DFT results

Q: What does WC give for the (110) surface of zinc-blende BP (F-43m) (9.6 Å film)?
A: The calculated band gap is 0.49 eV.
When bulk BP (F-43m) is measured, the band gap is 2.0 eV (300 K).

Q: What does SevenNet-0 (machine-learned potential) give for the (1 1 1) cubic ordered Ca₀.₇₅Sr₀.₂₅ surface (Pm3̄m) (6.4 Å film)?
A: The surface energy σ is 0.19 J/m².

Q: What does r2SCAN give for a (110) film of W (about 13 Å thick)?
A: The DOS within ~0.2 eV of E_F is 0.538 states/eV per atom.

Task: estimate the PBEsol result for the (001) surface of tetragonal BaO2 (I4/mmm) (10.3 Å film).
Answer: EA 2.25 eV

Q: What does revPBE give for a neutral P vacancy defect (next to 1 Al and 3 Ga) in trigonal InGaAlP₃ (P3m1) (24-atom cell, from the pure elements) (remark: doubtful: it includes the strain energy of another functional's geometry)?
A: The energy of formation is 2.91 eV.

Task: estimate the PBEsol result for the (101̄0) α-Ti surface (15.1 Å film).
Answer: mean distance to the closest neighbouring atom 2.815 Å, distance between the top and bottom atomic planes of the slab 13.26 Å and minimum interatomic distance 2.794 Å

Q: What does PBEsol give for the (0001) face of geikielite (MgTiO₃) (R3̄) (4.6 Å film)?
A: The calculated band gap is 3.46 eV.
As measured, bulk MgTiO3 (geikielite, R-3) has a band gap of 3.7 eV.

Task: estimate the optB88-vdW result for a sheet of graphite (C) (P63/mmc) (4 layers).
Answer: cleavage energy 0.48 J/m²

Q: What does LDA give for the (1 1 0) orthorhombic AgCdIn surface (Fmmm) (7.0 Å film)?
A: The work function Φ is 4.45 eV.

Q: What does PBE give for an In dopant on an Al site (next to 5 Al and 6 Cu) in η2-AlCu (1 in 15)?
A: The length of lattice vector a is 12.18 Å, the unit-cell parameter b is 4.118 Å, the c is 6.985 Å, the doped-site bond distance d_avg, averaged over the 11 nearest neighbours is 2.835 Å and the atomic volume change ΔΩ/Ω_0 is 1.719 %.

Task: estimate the LDA result for the (0 1 0) monoclinic CdZnSb₃I surface (Cc) (5.0 Å film).
Answer: ionization energy 4.50 eV

Task: estimate the PBE result for orthorhombic NbMo (Cmmm).
Answer: DOS within ~0.2 eV of E_F 0.632 states/eV per atom and average electron speed at the Fermi level 7.447 10⁵ m/s

Task: estimate the PBEsol result for a Te dopant on a Sb site in cubic GaSb (1 in 16).
Answer: length of lattice vector a 6.139 Å, doped-site bond distance d_avg, averaged over the 4 nearest neighbours 2.750 Å and atomic volume change ΔΩ/Ω_0 1.306 %

Task: estimate the PBEsol result for a neutral Pd vacancy defect in rhombohedral PdAu (R3̄m) (under +1% of biaxial strain in the (0001) plane ({111} on the underlying cubic axes), 32-atom cell).
Answer: DOS within ~0.4 eV of E_F 0.684 states/eV per atom

Q: What does PBEsol give for the (0 1 0) orthorhombic HfZrNbN₃ surface (Imm2) (6.8 Å film)?
A: The DOS within ~0.2 eV of E_F is 0.312 states/eV per atom.

Q: What does r²SCAN+rVV10 give for the (1 1 0) CuAu-type NaBi surface (4.8 Å film)?
A: The DOS within ~0.2 eV of E_F is 0.285 states/eV per atom.

Q: What does PBEsol give for the (1 1 0) tetragonal ordered Mg₀.₅Zn₀.₅O surface (P4/mmm) (10.5 Å film)?
A: The EA is 2.94 eV.

Task: estimate the PBE+D3(BJ) result for a sheet of monoclinic Bi₂Sb₂SeS₃Te₂ (Pm) (2 layers).
Answer: mean distance to the closest neighbouring atom 2.791 Å, thickness t measured between outermost atomic centres 16.67 Å and mean interlayer spacing ⟨d⟩ 9.528 Å

Task: estimate the RPBE result for a neutral Cu interstitial in trigonal CaSbAsO₆ (P312) (27-atom cell, from the pure elements) (remark: doubtful: it includes the strain energy of another functional's geometry).
Answer: energy of formation 3.82 eV

Q: What does HSE06@PBE give for the (112̄0) rhombohedral InAlPAs surface (R3m) (4.1 Å film)?
A: The calculated band gap is 2.59 eV.

Q: What does PET-OMat-S+D3(BJ) (machine-learned potential) give for CdZn2S2Se (P3m1)?
A: The formation energy is -0.70 eV per atom.

Task: estimate the r2SCAN result for the (11-20) surface of In2GaAs3 (P3m1) (8.4 Å film) (remark: doubtful: it includes the strain energy of another functional's geometry).
Answer: surface energy σ 0.55 J/m²

Q: What does PBE give for a sheet of HfSn₂Te₅Se (remark: doubtful)?
A: The work function Φ is 5.31 eV.

Q: What does HSE06@PBE give for the (0 1 0) monoclinic Ga₂S₃ surface (6.6 Å film)?
A: The calculated band gap is 2.98 eV.
In the lab, bulk Ga2S3 (α, monoclinic, Cc) shows an optical gap of 3.44 eV.